r²SCAN gives a sheet of MoSeTe (P63mc) (1 layer) a theoretical band gap of 1.49 eV.

HSE06@PBE gives Al2PAs(11-20) (R3m) (film thickness 6.0 Å) a theoretical band gap of 1.01 eV.

GGA-PBE gives CuAs2(1 0 0) (Pnnm) (film thickness 11.9 Å) a theoretical band gap of 0.00 eV.

WC predicts that lithium disulfide (LiS) (P6_3/mmc) has a theoretical band gap of 0.95 eV.

GGA-PBEsol predicts that a free-standing 2D crystal of Sn3ZnO4 has a theoretical band gap of 2.54 eV.

HSEsol gives Sc4SeTe5 (Cm) a theoretical band gap of 0.98 eV.

HSE gives AlInCu2O4 (P-3m1) a theoretical band gap of 2.13 eV.

PBE+D3 predicts that Al2Ga2InAs5 (Cm) has a theoretical band gap of 0.56 eV.

HSE06@PBE gives a sheet of Sb2Se3 (Pnma) (1 layer) a theoretical band gap of 1.36 eV. Experimentally, bulk Sb2Se3 (orthorhombic, Pnma) has a band gap of 1.2 eV (0 K, approximate).

PBE0@PBE predicts that a free-standing 2D crystal of indium monosulfide (InS) (P6_3/mmc) (number of layers: 4) has a theoretical band gap of 2.36 eV. Experimentally, bulk InS (Pnnm) has a band gap of 1.9 eV (single crystal, 300 K, optical measurements).

PBE0@PBE gives ZrHfGeSiO8 (Pm) a theoretical band gap of 5.16 eV.

GGA-PBEsol gives the (11-20) surface of Zn2SSe (R3m) (7.8 Å film) a theoretical band gap of 2.17 eV.

HSE predicts that a free-standing 2D crystal of Hf2PSeSCl has a theoretical band gap of 0.77 eV.

HSE gives NbTaLi2O6 (C2/m) a theoretical band gap of 5.19 eV.

HSEsol gives tetragonal indium monotelluride(1 0 0) (film thickness 4.3 Å) a theoretical band gap of 1.12 eV. In the lab, bulk InTe (tetragonal TlSe-type, I4/mcm) shows a band gap of 0.4 eV (77 K, scanning tunnelling spectroscopy).

DFT-LDA gives GaInAl2O6(10-10) (P-3m1) (film thickness 8.2 Å) a theoretical band gap of 1.72 eV.

rev-vdW-DF2 gives a free-standing 2D crystal of dichromium pentoxide (Cr2O5) (Pmmn) (1L nanosheet) (remark: doubtful) a theoretical band gap of 0.53 eV.

HSE06@PBE predicts that a free-standing 2D crystal of palladium selenite (PdSeO3) (P2_1/m) (1L nanosheet) has a theoretical band gap of 2.58 eV. Experimentally, PdSeO3 (P21/m) has an optical gap of 2.71 eV (nanostructure, 2 layers, UV-vis absorption).

WC predicts that the (110) surface of MnZn (Pm-3m) (4.2 Å film) has a theoretical band gap of 0.00 eV.

GGA-PBE gives WNbCN (Cm) a theoretical band gap of 0.00 eV.

revTPSS predicts that Cd2SSe(11-20) (P3m1) (film thickness 8.6 Å) has a theoretical band gap of 1.85 eV.

PBE0@PBE gives a free-standing 2D crystal of GaInSe2 (R3m) (1L nanosheet) a theoretical band gap of 3.05 eV.

GGA-PBEsol gives PtNiHf2Ge2 (P-4m2) a theoretical band gap of 0.38 eV.

r²SCAN gives a sheet of 3R-MoTe2 (R3m) (2 layers) a theoretical band gap of 1.11 eV. In experiments on MoTe2 (P63/mmc), the optical gap is 1.1 eV (monolayer, direct).

GGA-PBEsol predicts that a free-standing 2D crystal of HfSSe (Cm) (number of layers: 2) has a theoretical band gap of 0.71 eV.

GGA-PBEsol predicts that AlGa2As3(11-20) (P3m1) (film thickness 4.0 Å) has a theoretical band gap of 1.64 eV.

HSE06@PBE gives the (0 1 0) facet of tantalum pentoxide (Ta2O5) (Cmmm) (film thickness 6.6 Å) a theoretical band gap of 3.74 eV. Experimentally, bulk Ta2O5 (phase not stated) has a band gap of 3.9 eV.

HSE06@PBE gives GeSnO4 (P2_1/c) a theoretical band gap of 2.47 eV.

HSE06@PBE predicts that AlN (F-43m) has a theoretical band gap of 4.62 eV. When it is measured, the band gap is 5.34 eV (zincblende).

GGA-PBEsol predicts that cubic silver oxide(1 1 1) (Pn-3m) (film thickness 8.1 Å) has a theoretical band gap of 0.57 eV. As measured, bulk Ag2O (Pn-3m) has a band gap of 1.46 eV.

GGA-PBE gives GaInS3 (R3c) (remark: doubtful: the gap is so narrow that the bands may be crossed or inverted) a theoretical band gap of 0.14 eV. As measured, GaInS3 (P61) has a band gap of 2.73 eV (imaging spectroscopic ellipsometry).

HSE06@PBE gives the (010) surface of SrSO3 (P21/m) (10.5 Å film) a theoretical band gap of 5.45 eV.